{"compound": "rhombohedral Ga₅AlAs₆", "space_group": "R3", "method": "PET-OMat-S (machine-learned potential)", "volume [Å³/atom]": 23.8}
{"compound": "B11 TiCu", "system": "at 15 GPa", "method": "DFT-LDA", "volume [Å³/atom]": 12.3, "experiment": "TiCu (P4/nmm) at ambient pressure: volume 14.22 Å³/atom (diffraction)"}
{"compound": "MnP-type PdGe", "space_group": "Pnma", "method": "PET-OMat-S (machine-learned potential)", "volume [Å³/atom]": 16.6, "experiment": "volume 15.75 Å³/atom (diffraction)"}
{"compound": "SbSe2F", "space_group": "P42/mmc", "method": "GGA-PBEsol", "volume [Å³/atom]": 32.1}
{"compound": "Ni3In2Bi2", "space_group": "C2/m", "system": "+3% biaxial strain in the (100) plane", "method": "optB88-vdW", "volume [Å³/atom]": 21.3}
{"compound": "trigonal In₂GaAlO₄", "space_group": "P-3m1", "method": "r²SCAN", "volume [Å³/atom]": 12.3}
{"compound": "orthorhombic GeSi₃", "space_group": "Pmc2₁", "method": "Tersoff (force field)", "volume [Å³/atom]": 20.6}
{"compound": "clinoenstatite (magnesium metasilicate)", "system": "-1.6% biaxial strain in the (010) plane", "method": "SevenNet-l3i5 (machine-learned potential)", "volume [Å³/atom]": 10.6, "experiment": "unstrained MgSiO3 (P21/c): volume 10.41 Å³/atom (diffraction)"}
{"compound": "trigonal Cd₈Se₅Te₃", "space_group": "P3m1", "system": "-2% biaxial strain in the (0001) plane", "method": "PET-OMat-S (machine-learned potential)", "volume [Å³/atom]": 31.5}
{"compound": "trigonal RuIrNiSi₆", "space_group": "P3m1", "method": "MACE-MPA-0 (machine-learned potential)", "volume [Å³/atom]": 14.8}
{"compound": "alpha-cristobalite silica", "space_group": "P4₁2₁2", "method": "GGA-PBE", "volume [Å³/atom]": 15.3, "experiment": "volume 14.36 Å³/atom (301 K, diffraction)"}
{"compound": "rhombohedral GeSi₄C₅", "space_group": "R3m", "method": "r²SCAN+D3(BJ)", "volume [Å³/atom]": 10.5}
{"compound": "AgCu4NiSn2", "space_group": "R3m", "system": "at 8 GPa", "method": "PET-OMat-S (machine-learned potential)", "volume [Å³/atom]": 14.1}
{"compound": "orthorhombic lanthanum scandate", "method": "MACE-MPA-0 (machine-learned potential)", "volume [Å³/atom]": 13.5, "experiment": "volume 13.31 Å³/atom (diffraction)"}
{"compound": "Ca2Ge", "space_group": "Fm-3m", "method": "GGA-PBE", "volume [Å³/atom]": 31.2, "experiment": "Ca2Ge (P63mc): volume 31.39 Å³/atom (diffraction)"}
{"compound": "rhombohedral B₂NP", "space_group": "R3m", "system": "+0.8% uniaxial strain along [0001]", "method": "GFN1-xTB (tight binding)", "volume [Å³/atom]": 9.0}